Within DFT (LDA), ordered LiFeP0.5As0.5 (P4mm) (-1.5% uniaxial strain along [001]) is found to have an electronic DOS in a window of about ±0.2 eV centered on the Fermi energy of 0.558 states/eV per atom. MgGeO2 (P4mm) was studied in rev-vdW-DF2, where its cell volume per atom equals 14 Å³ per atom. Within PBE+D3(BJ), VAsO5 (Pmn21) (-2.25% biaxial strain in the (001) plane, other dimensions held) is found to have a calculated Eg of 1.7 eV. Within hybrid DFT (HSE06), a sheet of WSTe (remark: doubtful) is found to have an electron affinity of 2.8 eV. α-LiAlO2 (-1% uniaxial strain along [0001]) was studied in rigid-ion Morse (force field), where its ΔE vs. the undeformed cell equals 0.630 meV atom⁻¹ and its applied uniaxial stress (σ > 0 for tension) equals -2.553 GPa. Within DFT (r2SCAN), Ru5Ni3Ge4 (Pmm2) (remark: doubtful: it includes the strain energy of another functional's geometry) is found to have a ΔEf of 0.0 eV/atom. Within DFT-PBE, a 2D slab of W2Se3O is found to have a direction-averaged hole mass mh (harmonic mean) of 2.651 m₀. Within EAM (force field), Ag2Cu3 (R-3m) is found to have a cell volume per atom of 14 Å³ per atom. Fe2B (I4/mcm) (no spin) was studied in DFT (LDA), where its E − EFM (reference started ferromagnetic) equals 52.98 meV per Fe atom. Within DFT (r2SCAN), LaNi2Sn2 (I4/mmm) (at 4 GPa) is found to have a lattice constant a of 4.413 Å, a c lattice constant of 10.29 Å, a theoretical density of 8.178 g/cc, an avg. NN distance rNN of 2.668 Å, a d_min(Sn–first shell) of 2.487 Å and a longest center-to-vertex distance in the Sn coordination polyhedron of 2.487 Å. Experiment gives LaNi2Sn2 (CeAl2Ga2 type, I4/mmm) at ambient pressure a = 4.461, c = 10.19 Å. ordered Au2Sb0.5As0.5 (P4mm) was studied in DFT (r2SCAN), where its electronic DOS in a window of about ±0.2 eV centered on the Fermi energy equals 0.412 states/eV per atom. Within PET-OMAD-S (machine-learned potential), K2GeAs2 (Ibam) (remark: without LO-TO splitting) is found to have a highest-frequency Γ mode without LO–TO splitting of 264 cm-1. Within PW91, TiAl3-type VPt3 (remark: not the ground state) is found to have a calculated Eg of 0.0 eV. Within DFT-PBEsol, YAl7N8 (Cmmm) is found to have a direction-averaged hole mass mh (harmonic mean) of 0.557 m₀. ZnF2 (Fm-3m) was studied in PET-OMAD-S (machine-learned potential) (remark: doubtful: the cell is unstable against strain in DFT), where its C11 equals 270.1 GPa, its C12 equals 63.42 GPa and its C44 equals -3.36 GPa. ordered PbHf0.5Ti0.5O3 (P4/mmm) was studied in DFT-PBE (remark: doubtful), where its electron effective mass equals 0.76 m₀. Within DFT-PBE, Pb5CdTe6 (C2/m) (+3% uniaxial strain along [010]) is found to have a ΔE vs. the undeformed cell of 4.004 meV atom⁻¹ and an applied uniaxial stress (σ > 0 for tension) of 1.236 GPa. Within PET-OMat-S (machine-learned potential), famatinite-type Cu3AsSe4 (+1.5% uniaxial strain along [001], other dimensions held) is found to have a ΔE vs. the undeformed cell of 1.258 meV atom⁻¹ and an applied uniaxial stress (σ > 0 for tension) of 1.198 GPa. ordered NaCl0.5I0.5 (R-3m) was studied in DFT-PBEsol, where its cell volume per atom equals 28 Å³ per atom. Within optB88-vdW, WZr3Te8 (Imm2) is found to have an electronic DOS in a window of about ±0.4 eV centered on the Fermi energy of 0.583 states/eV per atom. Zr10CrSb5 (I422) (+2% uniaxial strain along [110]) was studied in DFT-PBEsol, where its electronic DOS in a window of about ±0.4 eV centered on the Fermi energy equals 0.845 states/eV per atom, its ΔE vs. the undeformed cell equals 5.036 meV atom⁻¹ and its applied uniaxial stress (σ > 0 for tension) equals 3.856 GPa. α-MnS (Fm-3m) was studied in hybrid DFT (HSE06) (remark: not the ground state), where its largest atomic spin magnetic moment equals 4.531 Bohr magnetons. When it is measured, the ordered moment is 5 μB (α, for Mn, 4.2 K). A 2D slab of CrGaS2Cl2 (on the lattice of CrGaS2Br2) was studied in DFT (r2SCAN), where its total magnetic moment per atom equals 0.5 μ_B/atom. Within DFT-PBE, DyCrB4 (Pbam) is found to have a lattice constant a of 5.931 Å, a lattice constant b of 11.46 Å and a c lattice constant of 3.441 Å. rock-salt TlI was studied in HSE06@PBE, where its calculated Eg equals 2.7 eV. In the lab, TlI (Cmcm) shows a band gap of 2.87 eV (single crystal, 2 K, polarised reflectance). Within MS2, TiMo2Si2C5 (R3m) is found to have an electronic DOS in a window of about ±0.2 eV centered on the Fermi energy of 0.432 states/eV per atom. Within DFT (LDA), K2PbWF12 (Cmmm) is found to have a cell volume per atom of 16 Å³ per atom. Within DFT-PBEsol, Sn2CGe (Pmn21) is found to have a cell volume per atom of 21 Å³ per atom. Cu2HgCl4 (I-42m) was studied in rSCAN (remark: doubtful: it includes the strain energy of another functional's geometry), where its ΔEf equals -0.7 eV/atom. Within DFT (r2SCAN), Zr3S (R-3c) is found to have a ΔEf of -0.9 eV/atom. Within DFT-PBEsol, TiSi3O8 (P-4m2) (remark: doubtful) is found to have an electron effective mass of 3.24 m₀. Within DFT-PBE, a 2D slab of TaS2 (-0.75% biaxial strain in its plane) is found to have a calculated Eg of 0.0 eV.